{"compound": "GaPtMn", "space_group": "P6_3/mmc", "method": "SevenNet-0 (machine-learned potential)", "V/N [Å^3/atom]": 15.1, "lab value": "volume = 15.08 Å³/atom (diffraction)"}
{"compound": "InAl2", "space_group": "P-3m1", "method": "SevenNet-l3i5 (machine-learned potential)", "remark": "doubtful: it relaxed to a cell whose proportions differ from the given one's by over 8%", "V/N [Å^3/atom]": 20.1}
{"compound": "Ba2TiVO6", "space_group": "P4/mmm", "method": "r2SCAN", "V/N [Å^3/atom]": 12.5}
{"compound": "lithium hydride (LiH)", "space_group": "Fm-3m", "system": "-1.2% biaxial strain in the (111) plane", "method": "PBEsol", "V/N [Å^3/atom]": 7.7, "lab value": "unstrained LiH (Fm-3m): volume = 8.16 Å³/atom (diffraction)"}
{"compound": "InBNP", "space_group": "P3m1", "system": "-1.6% biaxial strain in the (0001) plane", "method": "PET-MAD-S 1.6+D3(BJ) (machine-learned potential)", "V/N [Å^3/atom]": 13.3}
{"compound": "ZnMgTe2", "space_group": "Cm", "method": "LDA", "V/N [Å^3/atom]": 30.1}
{"compound": "Hf2S2SeTe", "space_group": "P3m1", "method": "rev-vdW-DF2", "V/N [Å^3/atom]": 24.5}
{"compound": "Al2Ga2N3As", "space_group": "P3m1", "system": "+1% uniaxial strain along [11-20]", "method": "CHGNet 0.3.0 (machine-learned potential)", "remark": "doubtful: it relaxed to a cell whose proportions differ from the given one's by over 8%", "V/N [Å^3/atom]": 13.5}